cubic Li-Mg-Pt compound LiMg$_2$Pt (Fm$\bar{3}$m), -1% isotropic strain within the (111) plane by PET-OMAD-S (machine-learned potential) → V/N 15.9 A^3/atom
AuInBr4 (C2/m) by PET-OMat-S+D3(BJ) (machine-learned potential) → frequency of the lowest Γ-point optical mode (negative values denote imaginary frequencies) -50.35 cm^-1
monoclinic tin silicide SnSi$_{11}$ (Cm), +3% isotropic strain within the (001) plane by DFT (PBEsol) → longest Sn bond length in the first coordination shell 2.587 Å, out-of-plane strain normal to (001) -2.353 %
tetragonal calcium hafnium cadmium carbide Ca$_3$Hf$_3$Cd$_2$C$_2$ (P$\bar{4}$m2), +3% isotropic strain within the (001) plane by DFT (PBEsol) (remark: doubtful: the average over energy may be far from the value at the Fermi level itself, and can even change the other way) → density of states within about 0.2 eV of the Fermi energy 0.862 states/eV per atom
monoclinic ordered Mg$_{0.5}$Zn$_{0.5}$O (Cm) by DFT (PBEsol) → computed band gap 1.87 eV [experiment: Mg0.5Zn0.5O (alloy): band gap 4.5 eV (film, metastable solid solution)]
TiRuCo₂Si₈ (P2/m), at 4 GPa by DFT (PBEsol) → V/N 13.6 A^3/atom
orthorhombic Y-Cr-Fe compound YCrFe$_{11}$ (Imm2) by DFT (PBE) → V/N 12.8 A^3/atom
WMoS2Se2 (Pm), -3% biaxial strain in the (001) plane by GLLB-SC → hole effective mass (harmonic mean over directions) 0.961 m_e
awaruite (Ni$_3$Fe) by DFT (LDA) → near-E$_F$ spin polarization -61.97 %, maximum site-projected spin moment 2.706 μB [experiment: ordered moment 2.97 μB (for Fe, neutron diffraction)]
orthorhombic CdHgSTe (Pmm2), +2% isotropic strain within the (001) plane by DFT (r2SCAN) → V/N 30.7 A^3/atom
hexagonal BP (P$\bar{6}$m2) by DFT (LDA) → V/N 15.5 A^3/atom [experiment: BP (F-43m): volume 11.77 Å³/atom (diffraction)]
rhombohedral Mo-Ag compound MoAg (R$\bar{3}$m) by EAM (force field) → V/N 17.4 A^3/atom